Simulation summary

formula  space group  system  functional  remark  result  lab value
CaCo3O12Ti4  Im-3  -  r²SCAN+U  the magnetic order is undecided  largest atomic magnetic moment 2.56 μB; saturation magnetic polarisation J_s 0.51 T; energy of the lowest non-ferromagnetic order relative to the ferromagnetic state 0.0 meV per magnetic atom  ordered moment 3.76 μB (for Co, 1.6 K, neutron powder diffraction)
Ge2MgNaScSe6  P312  -  HSE06 hybrid DFT  -  calculated band gap E_g 2.41 eV  -
GaLiMg2Te4  I-42m  -  r²SCAN+rVV10  -  density ρ 4.18 g/cc; energy above the convex hull of competing phases 10 meV atom⁻¹; cohesion energy 3.15 eV/atom  -
BFe5Ge2  I4/mcm  -  r2SCAN meta-GGA  -  bulk modulus B_0 137 GPa  -
Li2Fe3Ni18B6  R-3m  (0001) surface  r2SCAN meta-GGA  on the FeNi6 side of (0001), nearest to Ni  activation barrier E_a for H2O(ads) dissociation calculated with the r2SCAN functional 0.38 eV; E_TS for H2O dissociation in r2SCAN -0.25 eV  -
Rb9NaCu2O6  C2/m  -  r²SCAN+rVV10  -  density ρ 4.04 g/cc; cohesion energy 3.02 eV/atom  -
CsRbY2Ti3O10  P-1  -  r2SCAN meta-GGA  -  bulk modulus B_0 60 GPa  -
C5Sc8(20-1) surface  C2/m  -  r2SCAN meta-GGA  -  surface formation energy 1.23 J/m²  -
K4MgI6  R-3c  -  r²SCAN+rVV10  -  calculated band gap E_g 4.12 eV  -
MgGa2Se4 (magnesium gallium selenide)  P-3m1  -  r²SCAN+rVV10  -  density ρ 4.74 g/cc; cohesion energy 3.59 eV/atom  -
B4Nb3Re2Ti  Cmcm  -  r2SCAN meta-GGA  -  density ρ 10.45 g/cc; energy above the convex hull of competing phases -19 meV atom⁻¹; cohesion energy 7.17 eV/atom; total density of states (TDOS) at E_F 0.29 per eV per atom  -
CoGeSc(101) surface  Pnma  -  RPBE  -  RPBE-calculated carbon adsorption energy ΔE_C* 2.00 eV  -
B4Mo3Nb  Cm  -  r2SCAN meta-GGA  -  density ρ 8.34 g/cc; energy above the convex hull of competing phases 6 meV atom⁻¹; cohesion energy 6.61 eV/atom; total density of states (TDOS) at E_F 0.41 per eV per atom  -
CdO2Zn(110) surface  I-42d  -  r2SCAN meta-GGA  -  E_vac − E_VBM 5.82 eV  -
Sr3Nb4O12  Im-3  -  r2SCAN meta-GGA  -  magnetization M 0.00 Bohr magnetons per atom  -
Ni3IrN  Pm-3m  -  r2SCAN meta-GGA  -  mean atomic volume 10.5 A^3/atom  -